First-principles data

formula	space group	system	functional	remark	result	experimental value
monoclinic W3MoO8	Cm, no. 8	-	PBEsol	-	density of states within about 0.4 eV of the Fermi level 0.224 states/eV per atom	-
monoclinic Ni3PdTi4	Cm, no. 8	-	PBEsol	-	density of states within about 0.4 eV of the Fermi level 1.065 states/eV per atom	-
Sc3SeS2	Immm	(100) surface, 7.4 Å film	LDA	-	theoretical band gap 0.00 eV	-
monoclinic In5S7	C2/m, no. 12	v_S^{0} (site 1 of 4), 36-atom cell	r2SCAN	-	density of states within about 0.4 eV of the Fermi level 0.154 states/eV per atom	-
Sr2MnSi2O7 melilite	-	v_Si^{0}, 48-atom cell	HSE06	-	theoretical gap between filled and empty levels 1.286 eV; net spin moment of the cell 16 μB; largest spin moment on one atom 3.433 μB	-
trigonal MgZnMo2N4	P-3m1, no. 164	v_Mo^{0}, 32-atom cell, from the pure elements	PBEsol	-	formation energy 6.91 eV	-
rhombohedral Bi2Sb2Te3(11-20) surface	R-3m, no. 166	8.7 Å film	HISS	-	electron affinity 4.19 eV	-
tetragonal HfZrSi2O8	I-4m2, no. 119	-	PBEsol	-	median energy of the optical transitions 9.412 eV	-
Ba2CN2Br2	C2/m	neutral Ba vacancy, 28-atom cell, from the pure elements	r2SCAN	-	formation energy 8.31 eV	-
rhombohedral LaPdCuZn	R3m, no. 160	Cu_Pd^{0}, 32-atom cell, from the pure elements	HSE06	doubtful: it includes the strain energy of another functional's geometry	formation energy 1.32 eV	-
monoclinic Na2CdSiSe2S2	C2, no. 5	-	PET-OMAD-S (machine-learned potential)	-	shear modulus (Hill average) 14.69 GPa; Young's modulus (Hill average) 37.71 GPa; highest zone-centre vibration of the computed cell 489.1 cm⁻¹; energy of mixing from Na2CdSiSe4 and Na2CdSiS4 in the I-42m structure 3.459 meV/atom; Poisson's ratio (Hill average) 0.284; longitudinal speed of sound in a polycrystal 3.534 km/s	-
cubic KBaHgSb(1 1 0) surface	F-43m, no. 216	8.7 Å film	HSE06	-	theoretical band gap 0.77 eV	-
orthorhombic PdAg3(1 0 0) surface	Pmmn, no. 59	7.0 Å film	r2SCAN+SOC	-	surface energy 1.05 J/m2	-
monoclinic In4Ga4SiP5Sb2	Cm, no. 8	close pair	r2SCAN	-	shortest distance between the two Si atoms 3.874 Å	-
monoclinic BeTlBr3(0 0 1) surface	C2/m, no. 12	16.3 Å film	HISS+SOC	-	electron affinity 3.00 eV	-
orthorhombic SrYAu2Al2	Pmn21, no. 31	-	r2SCAN	-	formation energy -0.74 eV/atom	-
hexagonal LaTiGe3	P63/mmc, no. 194	-	PBEsol	-	lattice constant a 6.258 Å; lattice constant c 5.835 Å	a = 6.3, c = 5.915 Å (powder X-ray diffraction)
rhombohedral Ta4Mo3	R-3m, no. 166	Hf_Ta (site 1 of 2), 1 in 16	AM05	doubtful: it includes the strain energy of another functional's geometry	substitution energy 0.53 eV	-
full-Heusler Co2FeAl	-	-	HSE06	-	density of states within about 0.4 eV of the Fermi level 0.419 states/eV per atom; spin polarisation near the Fermi level -38.27 %; largest spin moment on one atom 3.164 μB	CoFe0.5Al0.5 (Pm-3m): ordered moment 2.68 μB (film, 10 nm, for Fe, 300 K, XMCD sum rules)
monoclinic Ti5Nb3C2N6	Pm, no. 6	v_Nb^{0} (next to 1 C and 5 N), 32-atom cell	HSE06	-	density of states within about 0.4 eV of the Fermi level 0.282 states/eV per atom	-
monoclinic SnTiO3(0 1 0) surface	P21/m, no. 11	5.6 Å film	HSE06	-	ionization potential 6.03 eV	-
monoclinic CsRbAgSb	P21/m, no. 11	v_Rb^{0}, 32-atom cell	PBEsol	-	net spin moment of the cell 0.966 μB; largest spin moment on one atom 0.079 μB	-
tetragonal TaCo4Al5(1 0 1) surface	P4/mmm, no. 123	5.6 Å film	r2SCAN	-	work function 4.07 eV	-
MnCu3Te4	P-43m	-	PBEsol+DMFT	-	largest lasting moment of a d shell in the paramagnet 3.154 μB; largest instantaneous moment of a d shell 3.444 μB	-
tetragonal Rb2MnCl5Br	I4mm, no. 107	v_Mn^{0}, 36-atom cell	PBEsol	-	net spin moment of the cell 9 μB; largest spin moment on one atom 2.883 μB	-
TaAsTe	Immm	(001) surface, 19.3 Å film	PET-OMAD-S (machine-learned potential)	-	surface energy 1.18 J/m2	-
tetragonal PtPd9Zn2	P4/mmm, no. 123	Pt_Zn^{0}, 48-atom cell	r2SCAN	-	mean outward shift of the defect site's first shell of neighbours 0.022 Å; largest shift of a host atom 0.039 Å	-
tetragonal ZnSe (zinc selenide)	P42/mnm, no. 136	P_Se, 1 in 16	HSE06	doubtful: the run may have ended in a false, metastable or unconverged electronic or spin state	theoretical widest gap near the Fermi level 2.354 eV	undoped ZnSe (F-43m): band gap 2.58 eV (298 K)
tetragonal Sc2HfIr9	P4/mmm, no. 123	N_i^{0}, 24-atom cell	r2SCAN	-	largest shift of a host atom 0.114 Å	-
tetragonal SrCuO2	-	Ba_Sr, 1 in 8	HSE06	-	density of states within about 0.4 eV of the Fermi level 0.142 states/eV per atom	-
orthorhombic HfVO4	Pmc21, no. 26	-	r2SCAN	-	largest spin moment on one atom 1.044 μB	-
cubic K2LiNiF6	Fm-3m, no. 225	-	r2SCAN	doubtful: the cell isn't fully relaxed	density of states within about 0.4 eV of the Fermi level 0.257 states/eV per atom; spin polarisation near the Fermi level 99.54 %; largest spin moment on one atom 0.969 μB	-